{"compound": "Y3Ru2Ge3", "space_group": "Cmcm, #63", "method": "r2SCAN+rVV10", "majority-minus-minority spin polarisation of the current [%]": 0.0, "rms Fermi velocity [10⁵ m/s]": 3.02, "min. plasma freq. over all directions [eV]": 1.76, "ρλ product [10⁻¹⁶ Ω m²]": 33.6, "resistivity–mean free path product along the most favorable axis [10⁻¹⁶ Ω m²]": 21.9, "ρλ along the worst axis [10⁻¹⁶ Ω m²]": 48.1}
{"compound": "CaIrSi3", "space_group": "I4mm, #107", "method": "PBEsol, at 300 K with vibrations", "PBEsol volume at 300 K including vibrational effects [A^3/atom]": 17.28}
{"compound": "Ta4MoC5", "space_group": "I4/m, #87", "method": "DFT-r2SCAN", "theoretical electronic band gap [eV]": 0.0}
{"compound": "Li2Au", "space_group": "I4/mcm, #140", "method": "DFT-r2SCAN", "solar absorptance of a flat surface [%]": 24, "plasmonic figure of merit −ε′/ε″ at 633 nm": 2.16, "R(633 nm) [%]": 79, "luminous transmittance in daylight (10 nm film) [%]": 54}
{"compound": "Ba2GeS", "space_group": "Pnma, #62", "method": "r2SCAN+rVV10", "maximum plasma energy ħω_p [eV]": 1.10, "plasma frequency ratio (largest/intermediate)": 1.6}
{"compound": "PdPtTe3", "space_group": "R-3m, #166", "method": "DFT-r2SCAN", "solar absorptance of a flat surface [%]": 32, "plasmonic figure of merit −ε′/ε″ at 633 nm": 0.58, "R(633 nm) [%]": 69, "luminous transmittance in daylight (10 nm film) [%]": 23}
{"compound": "CsGaO2", "space_group": "I-42d, #122", "method": "DFT-r2SCAN", "volume [A^3/atom]": 18}
{"compound": "Zr2GeO6", "space_group": "C2, #5", "method": "DFT-r2SCAN", "net magnetization [μB/atom]": 0.0}
{"compound": "SrPt", "space_group": "Pm-3m, #221", "method": "DFT-r2SCAN", "net magnetization [μB/atom]": 0.0}
{"compound": "ZnTeO4", "space_group": "P2/c, #13", "method": "DFT-HSE06", "theoretical smallest direct gap [eV]": 3.22, "ρ_calc [g/cc]": 6.35, "energy relative to the most stable decomposition products [meV/atom]": -14}
{"compound": "Ag2HgI4", "space_group": "I-42m", "method": "DFT-HSE06", "theoretical electronic band gap [eV]": 2.1, "observed": "Ag2HgI4 (I-4): band gap 2.45 eV (nanostructure, diffuse reflectance)"}
{"compound": "Ti3Mo4B8C2", "space_group": "Immm, #71", "method": "DFT-r2SCAN", "formation energy from the elements [eV atom⁻¹]": -0.7}
{"compound": "ScGe2AsI2", "space_group": "P3m1, #156", "method": "r2SCAN+rVV10", "net magnetization [μB/atom]": 0.0}
{"compound": "ZrI3", "space_group": "P63/mcm", "method": "r2SCAN+D4", "R(633 nm) [%]": 14, "solar absorptance of a flat surface [%]": 75}
{"compound": "NaTeO3", "space_group": "Ima2, #46", "method": "DFT-r2SCAN", "ρ_calc [g/cc]": 4.19, "energy relative to the most stable decomposition products [meV/atom]": 98, "E_coh per atom [eV atom⁻¹]": 3.70}
{"compound": "L12 PaIr3", "method": "PBEsol, Reuss's bound at 300 K", "PBEsol Reuss bulk modulus KR at 300 K [GPa]": 278}